Crystal & Space group & Functional & Bulk modulus K [GPa] & experimental value \\
\hline
MgBeC & P4/nmm & DFT-r2SCAN & 145 & - \\
Pb2MgWO6 & Fm-3m & DFT-r2SCAN & 147 & - \\
Ag$_{11}$As & C2/m & DFT-PBEsol & 116 & - \\
Nd$_{4}$HfTi$_{3}$O$_{14}$ & R$\bar{3}$m & DFT-r2SCAN & 194 & - \\
TaON & Pca21 & DFT-r2SCAN & 284 & - \\
marcasite-type OsN$_{2}$ & - & DFT-r2SCAN & 385 & bulk modulus 358 GPa (synchrotron XRD in diamond-anvil cell) \\
Fe2TiSi & Fm-3m & DFT-r2SCAN & 251 & - \\
ScZrN2 & R-3m & DFT-r2SCAN & 237 & - \\
NdLuO2Se & Pnnm & DFT-r2SCAN & 115 & - \\